Calculated properties

At the MACE-MPA-0 (machine-learned potential) level, SnGe2Si2 (space group Cm) (-3% biaxial strain in the (100) plane) shows a cell volume per atom of 23.3 Å^3/atom.
At the GGA-PBEsol level, SnGeO4 (space group Cmmm, no. 65) shows a cell volume per atom of 10.8 Å^3/atom.
According to r2SCAN meta-GGA, Nb7Ni6 mu phase has a cell volume per atom of 14.5 Å^3/atom.
At the r2SCAN meta-GGA level, Pd2B (space group I4/mcm) shows a cell volume per atom of 11.7 Å^3/atom. When Pd2B (Pnnm) is measured, the volume is 12.47 Å³/atom (diffraction).
At the r2SCAN meta-GGA level, RuGe (space group Pm-3m, no. 221) shows a cell volume per atom of 13.6 Å^3/atom.
According to CHGNet 0.3.0 (machine-learned potential), Hf3N2 (space group R3m, no. 160) has a cell volume per atom of 14.1 Å^3/atom.
At the PET-OMat-S (machine-learned potential) level, Li5AsO (space group F-43m) shows a cell volume per atom of 15.4 Å^3/atom.
At the SevenNet-l3i5 (machine-learned potential) level, 3R-copper indium oxide (biaxial ε∥ = +0.8%, (11-20) plane) shows a cell volume per atom of 14.3 Å^3/atom. Measurements on unstrained CuInO2 (R-3m) find a volume of 13.60 Å³/atom (diffraction).
According to PET-OMat-S (machine-learned potential), Nb2AsP (space group Pc) (-2.25% biaxial strain in the (001) plane) has a cell volume per atom of 16.7 Å^3/atom.
At the rev-vdW-DF2 level, HgZnTe2 (space group R3m, no. 160) shows a cell volume per atom of 33.1 Å^3/atom.
According to GGA-PBEsol, Ta2Nb4AsP5 (space group Cm, no. 8) (uniaxial [010] strain of -2%) has a cell volume per atom of 15.7 Å^3/atom.
At the r2SCAN meta-GGA level, shandite Ni3Pb2S2 (biaxial ε∥ = -2%, (0001) plane) shows a cell volume per atom of 17.5 Å^3/atom. In experiments on unstrained Ni3Pb2S2 (R-3m), the volume is 17.51 Å³/atom (diffraction).